DFT results

formula; symmetry; system; functional; remark; maximum zone-center phonon frequency (no LO-TO splitting) [cm-1]; expt.
tetradymite-type Sb2SeTe2; R-3m; -1% biaxial strain in the (0001) plane; SevenNet-l3i5+D3(BJ) (machine-learned potential); without LO-TO splitting; 190; unstrained Sb2SeTe2 (rhombohedral tetradymite-type, R-3m): highest zone-centre phonon = 168 cm⁻¹ (300 K, polarised micro-Raman)
Hg1 Mo1 Ta2; Fm-3m; at 4 gigapascals; DFT-LDA; without LO-TO splitting; 195; -
Cr1 N5 Ti4; I4/m; -; SevenNet-l3i5 (machine-learned potential); without LO-TO splitting; 549; -
Co6 Mo1 Nb1; P-6m2; -; SevenNet-0 (machine-learned potential); without LO-TO splitting; 255; -
Sc2AlN3; I4/mmm; +2.4% biaxial strain in the (110) plane, other dimensions held; PET-OMat-S+D3(BJ) (machine-learned potential); without LO-TO splitting; 683; -
Se2 Zr1; P-3m1; -; MACE-MPA-0+D3(BJ) (machine-learned potential); without LO-TO splitting; 228; -
C; -; two-dimensional crystal, +2% in-plane uniaxial strain perpendicular to the shortest lattice vector, other dimensions fixed; GGA-PBEsol; without LO-TO splitting; 1539; -
O3 Rh2; R-3c; +2% (0001) biaxial strain; GGA-PBEsol; without LO-TO splitting; 609; -
Ag1 Li1 P2 Y1; Pmmm; -; PET-MAD-S 1.6 (machine-learned potential); "doubtful: it relaxed to a cell whose proportions differ from the given one's by over 8%; without LO-TO splitting"; 414; -
F6 Ge1 K1 Na1; F-43m; -1% (001) biaxial strain; GGA-PBE; without LO-TO splitting; 608; -
rock-salt YSb; Fm-3m; -; GGA-PBE; without LO-TO splitting; 159; -
Mg2CdZnTe4; Pm; -; GGA-PBE; without LO-TO splitting; 251; -
ZrTiCo2P2; P-4m2; -; PET-OMat-S+D3(BJ) (machine-learned potential); without LO-TO splitting; 404; -
Ge1 Si1; Pmna; -; MS2; without LO-TO splitting; 513; Si0.5Ge0.5 (diamond-type random alloy, Fd-3m): highest zone-centre phonon = 490 cm⁻¹ (film, 300 K, Raman scattering)
Hg1 Sb1 Zn1; P4/nmm; -; PET-OMAD-S (machine-learned potential); "doubtful: it relaxed to a cell whose proportions differ from the given one's by over 8%; without LO-TO splitting"; 177; -
GaAl3N4; P3m1; -; GGA-PBEsol; without LO-TO splitting; 806; -
I3 Pb1 Tl1; Cmcm; -; r²SCAN; without LO-TO splitting; 105; -
C2 Ta1 Ti1; P4/mmm; -; PET-OMat-S (machine-learned potential); without LO-TO splitting; 622; -
Al1 B1 P2; P-4m2; -; r²SCAN; without LO-TO splitting; 672; -
fluorite-type PtGa2; Fm-3m; -; SevenNet-0 (machine-learned potential); without LO-TO splitting; 135; -
Al1 N1; -; -; r²SCAN; without LO-TO splitting; 739; Al1 N1 (F-43m): highest zone-centre phonon = 646 cm⁻¹ (film, infrared spectroscopic ellipsometry)
Li2 Nb1 S6 Ta1; R3; -; PET-MAD-S 1.6 (machine-learned potential); without LO-TO splitting; 460; -
K1 Na1 S6 Ta2; P4/mmm; -; GGA-PBEsol; without LO-TO splitting; 440; -
hexagonal Li3Sb; P63/mmc; -; GGA-PBEsol; without LO-TO splitting; 424; -